Calculated properties

NiCo<sub>2</sub>Mo in I-4m2 by DFT (r2SCAN) => density of states within about 0.4 eV of the Fermi level 0.755 states/eV per atom, spin polarisation near the Fermi level -5.91 %, largest spin moment on one atom 1.438 μB
Ga<sub>2</sub>PtZr(001) slab in Pnma, 14.8 Å thin film by DFT-PBEsol => surface energy 2.00 J/m²
GaPdY<sub>2</sub>(110) slab in Fm-3m, 9.9 Å thin film by DFT-PBEsol => work function 3.41 eV
chalcopyrite zinc tin diarsenide, substitutional nickel impurity at the zinc site (Ni<sub>Zn</sub>), 1 out of 8 by DFT-PBEsol (remark: doubtful: the moment doesn't fit the electron count, so bands are partly filled on this k-mesh) => net spin moment of the cell 0.593 μB, largest spin moment on one atom 0.215 μB
WHf<sub>2</sub>Si<sub>2</sub> in P4/mbm by r2SCAN+SOC => volume 16.5 Å³ per atom
CsRbHOCl in Cm, (010) surface, 8.6 Å film by hybrid DFT (HSE06) => ionization energy 4.89 eV
Sn<sub>2</sub>Au<sub>3</sub> in Fdd2 by DFT-PBEsol => volume 20.6 Å³ per atom
cubic FeBaO<sub>3</sub> in Pm-3m by PBEsol+DMFT => largest lasting moment of a d shell in the paramagnet 3.810 μB, largest instantaneous moment of a d shell 3.965 μB
Zn<sub>4</sub>PdCa<sub>2</sub>Si<sub>3</sub> in P-4m2, substitutional cadmium impurity at the calcium site (Cd<sub>Ca</sub>), 1 out of 8 by hybrid DFT (HSE06) => substitution energy 2.30 eV
Y4SnC2Bi in P-6m2, (11-20) surface, 5.4 Å film by r2SCAN+D3(BJ)-ATM (remark: doubtful: it includes the strain energy of another functional's geometry) => surface energy 1.43 J/m²
YLaGe<sub>3</sub>(001) slab in Cmcm, 8.0 Å thin film by HISS => calculated band gap 0.00 eV
AlB2-type titanium diboride, substitutional indium impurity at the titanium site (In<sub>Ti</sub>), 1 out of 8 by optB88-vdW => density of states within about 0.4 eV of the Fermi level 0.167 states/eV per atom
HfTi2VSe8 in P2/m, sheet, 1 layer by r2SCAN+D3(BJ) => formation energy -1.13 eV per atom
AuCsClF<sub>2</sub> in C2/m by hybrid DFT (HSE06) (remark: doubtful: it relaxed to a cell whose proportions differ from the given one's by over 8%) => formation energy -1.61 eV per atom
wolframite-type magnesium molybdate by r2SCAN+D3(BJ)-ATM => calculated widest gap near the Fermi level 2.912 eV, calculated gap between filled and empty levels 2.912 eV; vs experimental value: MgMoO4 (C2/m): optical gap 4.97 eV (the energy at which the edge's Urbach tails converge, from 100 to 500 K, by optical absorption, on a single crystal)
PdAu4Ag3, (100) film, about 10 Å thick ({110} on the underlying tetragonal axes), with Cu for the outermost Ag by DFT-PBEsol => mean distance to the nearest neighbour 2.734 Å, height between the outermost atoms 7.985 Å, distance from a replaced site to the nearest atom of the rest of the film 2.628 Å
ScTeI in Pmmn, sheet, 1L nanosheet by r2SCAN+D3(BJ) (remark: doubtful) => electron effective mass 2.17 electron masses
Zn<sub>4</sub>Cd<sub>2</sub>S<sub>3</sub>Se<sub>3</sub> in P3m1 by DD-RSH-CAM => calculated widest gap near the Fermi level 2.216 eV, calculated gap between filled and empty levels 2.216 eV
perovskite TiYO<sub>3</sub> in Pnma, substitutional silicon impurity at the oxygen site (Si<sub>O</sub>) (4-fold site), 1 out of 24 by DFT (r2SCAN) => lattice constant a 5.453 Å, lattice constant b 8.242 Å, lattice constant c 5.381 Å, mean distance from the doped site to its 4 nearest neighbours 2.548 Å, change in volume per atom 5.115 %
Cs2S in Pnma, (110) surface, 13.5 Å film by DFT (LDA) => electron affinity 1.39 eV
InRb<sub>2</sub>Br<sub>5</sub> in P4/mmm by PBEsol+D3 => electron effective mass 0.41 electron masses
Pd<sub>4</sub>GeSe<sub>8</sub> in I-4m2, neutral germanium-on-selenium antisite defect (Ge<sub>Se</sub>) (3-fold site), supercell size: 26 atoms, reference: pure elements by optB88-vdW (remark: doubtful: it includes the strain energy of another functional's geometry) => formation energy 0.08 eV
ReMnSr<sub>2</sub>Si<sub>2</sub> in P-4m2 by DFT (r2SCAN) => longitudinal speed of sound in a polycrystal 3.343 km/s, transverse speed of sound in a polycrystal 2.132 km/s, elastic Debye temperature 238.0 K
MgSbSe<sub>2</sub>Br, (110) film, roughly 11 angstroms thick, using the ordered phase's crystallographic axes, outermost bromine atoms replaced by iodine by DFT-PBEsol => electron affinity 4.20 eV
GaIn<sub>3</sub>P<sub>3</sub>Sb in Amm2 by DFT (r2SCAN) => volume 26.5 Å³ per atom
Zn<sub>4</sub>SSe<sub>3</sub> in P3m1 by hybrid DFT (HSE06) => calculated smallest direct gap 2.447 eV
Ba2Sr2Ca3 in R-3m, Hf substituting for Ca (next to 3 Ba, 1 Ca and 4 Sr), 1 in 12 by r2SCAN+D3(BJ)-ATM => substitution energy 2.52 eV
Ti3Ru2Pt in P4/mmm, (101) surface, 11.7 Å film by vdW-DF3-opt1 => density of states within about 0.2 eV of the Fermi level 0.839 states/eV per atom
In<sub>6</sub>Se<sub>3</sub>S<sub>5</sub> in R3m, substitutional aluminum impurity at the indium site (Al<sub>In</sub>) (next to 4 S), 1 out of 12 by DFT-PBEsol => density of states within about 0.4 eV of the Fermi level 0.236 states/eV per atom
Ti3RhZn2 in P4mm, (110) surface, 6.6 Å film by DFT (r2SCAN) => calculated band gap 0.00 eV
AlCu<sub>5</sub>Ag<sub>6</sub> in Amm2, neutral missing copper atom (V<sub>Cu</sub>) (next to 4 Ag and 8 Cu), 36-site supercell by DFT (r2SCAN) => mean outward shift of the defect site's first shell of neighbours 0.009 Å, largest shift of a host atom 0.212 Å
beta′-molybdic anhydride in P2<sub>1</sub>/c, substitutional silver impurity at the molybdenum site (Ag<sub>Mo</sub>) (site 1 of 2), 1 out of 8 by DFT-PBEsol => net spin moment of the cell 1 μB, largest spin moment on one atom 0.425 μB